{"formula": "CsLaCu2Se4", "sg": "Pc, #7", "xc": "r2SCAN+rVV10", "volume [Å³ per atom]": 25}
{"formula": "CoTiO2(OH)3", "sg": "P1", "xc": "r2SCAN+rVV10", "volume [Å³ per atom]": 8}
{"formula": "LiMnGeF7", "sg": "C2, #5", "xc": "r2SCAN+rVV10", "volume [Å³ per atom]": 12}
{"formula": "MnMo2O7", "sg": "P6_3/m, #176", "xc": "r2SCAN+U", "volume [Å³ per atom]": 20}
{"formula": "TiBr4", "sg": "P2/c, #13", "case": "without spin polarization", "observed": "TiBr4 (Pa-3): volume = 35.67 Å³/atom (diffraction)", "xc": "DFT-PBE", "volume [Å³ per atom]": 38}
{"formula": "Sc2IrAl", "sg": "Fm-3m, #225", "xc": "DFT-PBE", "volume [Å³ per atom]": 18}
{"formula": "Mn2F5", "sg": "P-1", "xc": "DFT-PBE", "volume [Å³ per atom]": 14}
{"formula": "Ba4TiSi3O12", "sg": "P1, #1", "xc": "DFT-HSE06", "volume [Å³ per atom]": 17}
{"formula": "ZnBe2WN4", "sg": "P-42m, #111", "xc": "DFT-r2SCAN", "volume [Å³ per atom]": 10}
{"formula": "MnCuGe", "sg": "P3m1", "xc": "DFT-r2SCAN", "volume [Å³ per atom]": 16}
{"formula": "CrAsTe3", "sg": "C2/m", "xc": "r2SCAN+rVV10", "volume [Å³ per atom]": 27}
{"formula": "B2 NiSi", "sg": "Pm-3m", "observed": "NiSi (Pnma): volume = 12.10 Å³/atom (diffraction)", "xc": "DFT-r2SCAN", "volume [Å³ per atom]": 11}
{"formula": "KAu3Te2", "sg": "P-3m1, #164", "xc": "DFT-r2SCAN", "volume [Å³ per atom]": 33}
{"formula": "CsSrFe4As4", "sg": "P4/mmm, #123", "xc": "r2SCAN+rVV10", "volume [Å³ per atom]": 22}
{"formula": "Ca2Pb", "sg": "Pnma", "xc": "DFT-PBE", "volume [Å³ per atom]": 33}
{"formula": "BeCN2", "sg": "Pc, #7", "xc": "DFT-r2SCAN", "volume [Å³ per atom]": 9}
{"formula": "UIr", "sg": "I2_13, #199", "observed": "UIr (P21): volume = 20.57 Å³/atom (diffraction)", "xc": "DFT-r2SCAN", "volume [Å³ per atom]": 18}
{"formula": "Rb2Co3O2(SO4)2", "sg": "C2/m, #12", "xc": "DFT-r2SCAN", "volume [Å³ per atom]": 21}
{"formula": "Li7Ca6", "sg": "R-3m, #166", "xc": "r2SCAN+rVV10", "volume [Å³ per atom]": 31}
{"formula": "HgFeI4", "sg": "I-4, #82", "xc": "r2SCAN+U+rVV10", "volume [Å³ per atom]": 39}
{"formula": "Li2PuO3", "sg": "Cmmm, #65", "xc": "DFT-r2SCAN", "volume [Å³ per atom]": 12}
{"formula": "LiCuMnS2", "sg": "P4222", "xc": "DFT-r2SCAN", "volume [Å³ per atom]": 17}
{"formula": "CuMnF4", "sg": "P-1, #2", "xc": "DFT-r2SCAN", "volume [Å³ per atom]": 12}
{"formula": "BaMgSi", "sg": "P4/nmm, #129", "observed": "volume = 27.88 Å³/atom (diffraction)", "xc": "DFT-r2SCAN", "volume [Å³ per atom]": 28}
{"formula": "AgTi2VSe6", "sg": "P312, #149", "xc": "r2SCAN+rVV10", "volume [Å³ per atom]": 22}
{"formula": "K2Co2O5", "sg": "Aea2, #41", "xc": "r2SCAN+U", "volume [Å³ per atom]": 19}
{"formula": "BaSbO2(OH)3", "sg": "P-1, #2", "xc": "r2SCAN+rVV10", "volume [Å³ per atom]": 11}
{"formula": "SrCoF5", "sg": "C2/c, #15", "xc": "PBE+U", "volume [Å³ per atom]": 16}
{"formula": "Ca2YSi4", "sg": "P-4m2, #115", "xc": "DFT-r2SCAN", "volume [Å³ per atom]": 21}
{"formula": "LiGdO2", "sg": "R-3m, #166", "xc": "DFT-r2SCAN", "volume [Å³ per atom]": 13}
{"formula": "elpasolite Cs2NaScBr6", "xc": "r2SCAN+rVV10", "volume [Å³ per atom]": 33}
{"formula": "RbFeO2", "sg": "P212121", "observed": "RbFeO2 (Pbca): volume = 16.86 Å³/atom (298 K, diffraction)", "xc": "r2SCAN+U", "volume [Å³ per atom]": 17}